Computed values

Within r²SCAN, gamma-WO3 (ε_biax = +1.5% in the (010) plane) is found to have a calculated min. direct gap of 1.622 eV. Measurements on unstrained WO3 (P21/c) find a smallest direct gap of 3.5 eV (direct optical gap, photoelectrochemical).
Within CAM-B3LYP, tetragonal TiCaO3 (+1.5% axial strain along [110] at fixed cross-section) is found to have a calculated min. direct gap of 6.856 eV. As measured, unstrained TiCaO3 (orthorhombic perovskite, Pnma) has a smallest direct gap of 3.5 eV (Gamma-Gamma, approximate).
trigonal ordered Mg0.5Hg0.5S0.25Se0.75 in P3m1 was studied in HSE, where its calculated min. direct gap equals 1.077 eV.
Within M11, orthorhombic gallium aluminum nitride (Ga2AlN3) in C222 is found to have a calculated min. direct gap of 9.327 eV. In the lab, Ga2AlN3 (alloy, P63mc) shows a band gap of 4.09 eV (film, photoluminescence peak).
monoclinic Hf3Si3N8 in C2 ((001) plane strained biaxially by +1%, remaining dimensions unchanged) was studied in HSE06@PBE, where its calculated min. direct gap equals 3.134 eV.
Within HSE, Pb3HgSe2Te2 in Amm2 is found to have a calculated min. direct gap of 0.748 eV and a median photon energy of the optical transitions of 3.108 eV.
Within DFT-LDA, orthorhombic CdPb3SSe3 in Imm2 (-1% axial strain in the [100] direction) is found to have a calculated min. direct gap of 1.002 eV.
monoclinic hafnium tin oxide (HfSn3O8) in P2 (3 GPa) was studied in HSE06@PBE, where its calculated min. direct gap equals 4.291 eV.
Within HLE17, monoclinic C6H8N2O3 in C2/c (3 GPa) is found to have a calculated min. direct gap of 3.531 eV.
Mo3WSe8 in P-6m2 was studied in rMS-RPBEl, where its calculated min. direct gap equals 1.281 eV.
monoclinic silver chromium oxide (Ag2Cr2O7) in C2/m was studied in B3LYP, where its calculated min. direct gap equals 2.271 eV.
Within HSE12s, β-SnS in Cmcm (+3% biaxial strain in the (001) plane) is found to have a calculated min. direct gap of 1.212 eV. Experimentally, unstrained SnS (orthorhombic, Pnma) has a smallest direct gap of 1.3 eV.